Simulation summary

Task: estimate the r²SCAN result for neutral antisite In on the As sublattice in zinc blende InAs (As-rich limit, 32-atom supercell) (remark: doubtful).
Answer: defect formation energy 3.05 eV

Q: What does PBEsol give for SrPd2Sb2(100) surface in P4/nmm, tetragonal (6.9 Å slab)?
A: The density of electronic states g(E) within roughly 0.2 eV on either side of the Fermi level is 0.705 states/eV per atom.

Q: What does PBEsol give for a thin (10-10)-oriented layer of Y3Sb2Te (film thickness ~11 Å, {211}-oriented with respect to the parent cubic axes, Sc in place of the outermost Y)?
A: The average nearest-neighbor distance is 2.905 Å, the thickness excluding van der Waals radii is 10.03 Å and the shortest interatomic distance between a substituted site and the remainder of the film is 2.713 Å.

Q: What does HSE06 give for I at the Te position in CdZn3S2Te2 in P-4m2, tetragonal (1 out of 8)?
A: The computed largest gap near E_F is 1.564 eV and the computed HOMO-LUMO gap is 0.000 eV.

Q: What does WC give for TiPtNiZn(100) surface in I-4m2, tetragonal (5.7 Å slab)?
A: The density of electronic states g(E) within roughly 0.2 eV on either side of the Fermi level is 0.890 states/eV per atom.

Q: What does HSE12s give for a two-dimensional (2D) nanosheet of W2MoS4Te2 in Cm, monoclinic (2-layer-thick film) (remark: doubtful)?
A: The CBM depth below vacuum is 3.16 eV.

Q: What does TM give for neutral interstitial O in TaW3MoN5 in P3m1, trigonal (calculated in a cell of 40 atoms)?
A: The density of electronic states g(E) within roughly 0.4 eV on either side of the Fermi level is 0.436 states/eV per atom.

Q: What does HSE06 give for a neutral missing F atom (site 4 of 6) in CsSnGaF6 in P1, triclinic (27-atom host supercell, chemical potentials taken from the elemental phases) (remark: doubtful: it includes the strain energy of another functional's geometry)?
A: The defect formation energy is 5.34 eV.

Q: What does PBEsol give for a neutral missing Ge atom in Nb2Ge in I4/mcm, tetragonal (calculated in a cell of 24 atoms)?
A: The density of electronic states g(E) within roughly 0.4 eV on either side of the Fermi level is 0.777 states/eV per atom.

Q: What does optB88-vdW give for Ag substituting for Ir (11-fold site) in Sc2Hf2Ir3 in R-3m (1 in 21)?
A: The density of electronic states g(E) within roughly 0.4 eV on either side of the Fermi level is 0.452 states/eV per atom.

Q: What does HSE06 give for Y at the La position in a sheet of LaFI2 (1 out of 9)?
A: The substitution energy is 0.74 eV.

Task: estimate the r²SCAN result for Co at the Pd position (next to 8 Mg, 1 Ni and 5 Pd) in Mg5Pd4Ni in P4/mmm, tetragonal (1 out of 16) (remark: doubtful).
Answer: substitution energy 2.18 eV

Task: estimate the HSE06 result for MnFeCo2 in P4/mmm, tetragonal.
Answer: density of electronic states g(E) within roughly 0.4 eV on either side of the Fermi level 0.412 states/eV per atom, spin polarisation in the vicinity of the Fermi level -51.15 % and maximum local spin moment 3.711 μB

Task: estimate the r²SCAN result for Ta at the Re position (site 1 of 2) in Re3MoO12 in Pmmm, orthorhombic (1 out of 6) (remark: doubtful: two programs disagree under PBEsol).
Answer: substitution energy -4.42 eV

Task: estimate the PBEsol+U result for AgZnPO4(100) surface in I-4, tetragonal (10.2 Å slab) (remark: doubtful: it includes the strain energy of another functional's geometry).
Answer: specific surface energy 0.57 J/m2

Task: estimate the PET-MAD-S 1.6 (machine-learned potential) result for HfTi2Ga2(100) surface in P4/mbm, tetragonal (14.4 Å slab).
Answer: specific surface energy 2.23 J/m2

Task: estimate the WC result for BaY4In5(110) surface in P4/mmm, tetragonal (8.0 Å slab) (remark: doubtful: it includes the strain energy of another functional's geometry).
Answer: specific surface energy 0.95 J/m2

Q: What does PBEsol give for Zr at the Ti position in CaTiSb2 in R-3m, rhombohedral (1 out of 7)?
A: The density of electronic states g(E) within roughly 0.4 eV on either side of the Fermi level is 0.466 states/eV per atom.

Q: What does r²SCAN give for Mg3Sc4 in Fmmm?
A: The density of electronic states g(E) within roughly 0.4 eV on either side of the Fermi level is 1.087 states/eV per atom.

Q: What does MACE-MPA-0 (machine-learned potential) give for TiFeIrGa(110) surface in F-43m, cubic (8.4 Å slab)?
A: The specific surface energy is 1.92 J/m2.

Q: What does mBEEF give for K at the Ca position (site 1 of 2) in Ca3V2O8 in C2/m, monoclinic (x_K = 8.33%) (remark: doubtful)?
A: The net spin magnetization integrated over the cell is 0.420 μB and the maximum local spin moment is 0.031 μB.

Task: estimate the mBEEF result for a neutral missing Sn atom (site 1 of 2) in SnGe3 in C2, monoclinic (calculated in a cell of 36 atoms).
Answer: density of electronic states g(E) within roughly 0.4 eV on either side of the Fermi level 0.222 states/eV per atom

Q: What does MS1 give for Ba2LaZrO6 in C2/m?
A: The density of electronic states g(E) within roughly 0.4 eV on either side of the Fermi level is 0.927 states/eV per atom.

Q: What does PBEsol give for the (111) surface of Co6BSn2 in Fm-3m (17.2 Å film)?
A: The specific surface energy is 1.98 J/m2.

Task: estimate the r²SCAN+rVV10 result for Zn substituting for Si (site 4 of 5) in SiC in P3m1 (1 in 20) (remark: doubtful: the moment doesn't fit the electron count, so bands are partly filled on this k-mesh).
Answer: computed largest gap near E_F 1.123 eV and computed HOMO-LUMO gap 0.000 eV
Measurements on undoped SiC (6H, P63mc) find a band gap of 3.0 eV (UV-Vis-NIR transmission).

Q: What does HSE06 give for CaZnIn(10-10) surface in P-62m, hexagonal (12.6 Å slab) (remark: doubtful)?
A: The vacuum work function is 3.06 eV.

Task: estimate the MACE-MPA-0 (machine-learned potential) result for LaPtNi3Pd in Imma, orthorhombic.
Answer: cell volume per atom 16.3 Å3/atom

Q: What does N12-SX give for a two-dimensional (2D) nanosheet of PtOF2?
A: The ionization potential (IP) is 10.39 eV.

Q: What does evGW0@r²SCAN give for O substituting for N in pyrite-type GeN2 in Pa-3 (1 in 16)?
A: The computed largest gap near E_F is 1.988 eV and the computed HOMO-LUMO gap is 1.988 eV.

Q: What does PBEsol give for NaLa2TlS4 in P2/m, monoclinic?
A: The density ρ is 4.908 g/cc, the average nearest-neighbor distance is 2.924 Å, the length of lattice vector a is 7.308 Å, the length of lattice vector b is 4.215 Å, the unit cell dimension c is 7.379 Å and the lattice angle β of the conventional cell is 109.4 deg.

Task: estimate the HSE12s result for a thin (101)-oriented layer of BaSr2In3 (approx. thickness: 8 Å, orientation: {310} (parent cubic basis)) (remark: doubtful).
Answer: vacuum work function 2.93 eV

Task: estimate the r²SCAN result for CrMnIrSi(110) surface in F-43m, cubic (4.1 Å slab).
Answer: density of electronic states g(E) within roughly 0.2 eV on either side of the Fermi level 0.494 states/eV per atom, spin polarisation in the vicinity of the Fermi level 28.49 % and maximum local spin moment 4.140 μB